Calculated properties

Within PET-OMat-S (machine-learned potential), ε-titanium hydride is found to have a volume of 7 Å³ per atom. Experiment gives it a volume of 7.25 Å³/atom (diffraction).